Crystal; Space group; Method; Mean atomic volume [A^3/atom]; experiment
GeTa2O7; Ibam, No. 72; r2SCAN+rVV10; 13; -
C15 Laves phase V2Ta; -; r2SCAN; 15; volume 15.29 Å³/atom (diffraction)
Ti5B8N; R-3m; r2SCAN; 9; -
Pa2CoAl3; P63/mmc; r2SCAN; 18; -